Computed values

pyrochlore scandium pyrogermanate by HSE06 hybrid DFT => theoretical smallest direct band-gap energy E_g,dir 5.71 eV
Y3BiO6 [Ia-3, no. 206] by HSE06 hybrid DFT => theoretical smallest direct band-gap energy E_g,dir 3.53 eV
RaCu2ThS4 [C2/m, no. 12] by HSE06 hybrid DFT => theoretical smallest direct band-gap energy E_g,dir 2.09 eV, theoretical E_g^SOC 1.85 eV
In3AlAs4 [P-43m, no. 215] by HSE06 hybrid DFT => theoretical smallest direct band-gap energy E_g,dir 1.03 eV, theoretical E_g^SOC 0.91 eV
CaAlBO4 [I-4, no. 82] by HSE06 hybrid DFT => theoretical smallest direct band-gap energy E_g,dir 7.04 eV
V2O5 (vanadium(V) oxide) [Pnnm, no. 58] by HSE06 hybrid DFT => theoretical smallest direct band-gap energy E_g,dir 2.51 eV, volumetric mass density 2.75 g/cm^3, formation energy ΔE_cp relative to the most competing phases 6 meV atom⁻¹ [experiment: V2O5 (Pmmn): smallest direct gap 2.3 eV (powder, diffuse reflectance); V2O5 (orthorhombic, Pmmn): density 3.36 g/cm³]
Rb6BaCa4Zr3O14 [C2/m, no. 12] by r2SCAN meta-GGA => theoretical smallest direct band-gap energy E_g,dir 3.66 eV
ScSbS3 [Pnma] by HSE06+D3 => theoretical smallest direct band-gap energy E_g,dir 2.12 eV, theoretical E_g^SOC 2.00 eV, volumetric mass density 4.02 g/cm^3, formation energy ΔE_cp relative to the most competing phases -1 meV atom⁻¹
BaGe4O9 (barium tetragermanate) [Pca21, no. 29] by HSE06 hybrid DFT => theoretical smallest direct band-gap energy E_g,dir 5.17 eV, theoretical E_g^SOC 5.17 eV
La7SbO12 [R-3, no. 148] by HSE06 hybrid DFT => theoretical smallest direct band-gap energy E_g,dir 3.73 eV
half-Heusler HfPtGe [F-43m, no. 216] by HSE06 hybrid DFT => theoretical smallest direct band-gap energy E_g,dir 2.02 eV
Cu2S (copper(I) sulfide) [P43212, no. 96] by HSE06 hybrid DFT => theoretical smallest direct band-gap energy E_g,dir 1.94 eV [experiment: Cu2S (monoclinic low chalcocite, P21/c): smallest direct gap 1.28 eV (nanostructure, film, UV-visible reflectance)]
GaTiF7 [P3121, no. 152] by HSE06 hybrid DFT => theoretical smallest direct band-gap energy E_g,dir 6.70 eV
GeSiO4 [I41md, no. 109] by HSE06 hybrid DFT => theoretical smallest direct band-gap energy E_g,dir 5.35 eV, volumetric mass density 5.36 g/cm^3, formation energy ΔE_cp relative to the most competing phases 114 meV atom⁻¹
Rb2AgTaO4 [P4/mmm, no. 123] by HSE06 hybrid DFT => theoretical smallest direct band-gap energy E_g,dir 3.87 eV, theoretical E_g^SOC 3.49 eV
Ti16Ge8O47Te [P1, no. 1] by HSE06 hybrid DFT => theoretical smallest direct band-gap energy E_g,dir 3.76 eV, theoretical E_g^SOC 3.74 eV, volumetric mass density 2.58 g/cm^3, formation energy ΔE_cp relative to the most competing phases 60 meV atom⁻¹
Ba2Bi2O5 [Pnma, no. 62] by HSE06 hybrid DFT => theoretical smallest direct band-gap energy E_g,dir 3.23 eV, theoretical E_g^SOC 3.22 eV
Li5AlF8 [Pmc21, no. 26] by HSE06 hybrid DFT => theoretical smallest direct band-gap energy E_g,dir 10.17 eV
CsDyZnSe3 [Cmcm, no. 63] by HSE06 hybrid DFT (remark: 4f levels left out) => theoretical smallest direct band-gap energy E_g,dir 3.09 eV, theoretical E_g^SOC 2.90 eV
Zn10Ti19O48 [P1, no. 1] by r²SCANh => theoretical smallest direct band-gap energy E_g,dir 4.25 eV, volumetric mass density 4.43 g/cm^3, formation energy ΔE_cp relative to the most competing phases 34 meV atom⁻¹
Cs3Mg3CH3Br8 [Ama2] by HSE06 hybrid DFT => theoretical smallest direct band-gap energy E_g,dir 5.16 eV, theoretical E_g^SOC 5.13 eV
Tl8Al4Si2Te3Se11 [P1] by HSE06 hybrid DFT => theoretical smallest direct band-gap energy E_g,dir 1.24 eV, theoretical E_g^SOC 0.96 eV
thortveitite-type yttrium pyrosilicate by PBE0 => theoretical smallest direct band-gap energy E_g,dir 7.37 eV, volumetric mass density 4.02 g/cm^3, formation energy ΔE_cp relative to the most competing phases -21 meV atom⁻¹ [experiment: density 4.02 g/cm³ (β, theoretical (X-ray) density)]
Pb2LuTaO6 (lead lutetium tantalate) [P21/c, no. 14] by HSE06 hybrid DFT => theoretical smallest direct band-gap energy E_g,dir 3.86 eV, theoretical E_g^SOC 3.57 eV